triclinic C6H16Ga2Cl4N2 [P-1] was studied in sX-LDA, where its calculated electronic band gap equals 5.69 eV.
rhombohedral intermetallic MgNi4Ga3 [R-3m] (external pressure of 8 GPa) was studied in HSE06, where its calculated electronic band gap equals 0.00 eV.
trigonal In4NPSb2 [P3m1] (using the In4NPAs2 cell parameters) was studied in HSE06, where its calculated electronic band gap equals 0.00 eV.
Within r2SCAN, orthorhombic Hg3Se2Te3Zn2 [Imm2] is found to have a calculated electronic band gap of 0.00 eV.
orthorhombic BaHfSe3 (barium hafnium selenide) [Amm2] was studied in TASK, where its calculated electronic band gap equals 1.14 eV.
CsInZnSe2 [Cmme] was studied in HSEsol+SOC, where its calculated electronic band gap equals 0.50 eV.
tetragonal CaCu4As2 (calcium copper arsenide) [P4_2/mnm] was studied in HSE06, where its calculated electronic band gap equals 0.00 eV.
Within r2SCAN, BSb [P42/mnm] (+1.2% shear strain between [110] and [001]) is found to have a calculated electronic band gap of 0.78 eV.
monoclinic intermetallic Sc5Ni [C2/m] was studied in HSE06, where its calculated electronic band gap equals 0.00 eV.
Within r2SCAN, trigonal TiMoTaC3 (titanium molybdenum tantalum carbide) [P3m1] (external pressure of 8 GPa) is found to have a calculated electronic band gap of 0.00 eV.
When Cs2NaYbCl6 (Fm-3m) is measured, the optical gap is 4.12 eV (nanostructure, UV-vis absorption). Within r2SCAN, Cs2NaYbCl6 [Fm-3m] (-2.4% biaxial strain in the (001) plane) (remark: 4f levels left out) is found to have a calculated electronic band gap of 5.91 eV.
Within WC, hexagonal K2AgAuS2 (potassium silver gold sulfide) [P-6m2] is found to have a calculated electronic band gap of 0.00 eV.
Within HSE06, SrCa3Hf4Sb8 [R-3m] (at 4 GPa) is found to have a calculated electronic band gap of 0.00 eV.
Ni4Pd3In3 [P2/m] was studied in HISS, where its calculated electronic band gap equals 0.00 eV.
Within HSE06, monoclinic BGa3N3P [Cm] (remark: doubtful) is found to have a calculated electronic band gap of 0.51 eV.
Within HSE06, L21 Co2GaTi (remark: doubtful) is found to have a calculated electronic band gap of 0.00 eV.
tetragonal AsNa2PZn2 [P-4m2] was studied in r2SCAN, where its calculated electronic band gap equals 0.67 eV.
Within PBEsol, orthorhombic intermetallic TaWIrPt5 [Amm2] (using the TaWIrCo5 cell parameters) is found to have a calculated electronic band gap of 0.00 eV.
Within LC-ωPBE, Ti2RuNiBi2 [I-42d] is found to have a calculated electronic band gap of 4.43 eV.
triclinic BC2Sc2Ta2 [P1] (using the Sc2Mo2BC2 cell parameters) was studied in HSE03, where its calculated electronic band gap equals 0.00 eV.
tetragonal intermetallic Mg2Nb2Sc [I4/mmm] was studied in LDA, where its calculated electronic band gap equals 0.00 eV.
triclinic C14H14N4O4 [P-1] was studied in HSE06+D3(BJ), where its calculated electronic band gap equals 3.19 eV.
Within PBEsol, triclinic BeLi2SiTe4 [P1] is found to have a calculated electronic band gap of 0.51 eV.
Within PBEsol, LiCa2AgCl6 [R3] (at 1 GPa) is found to have a calculated electronic band gap of 3.70 eV.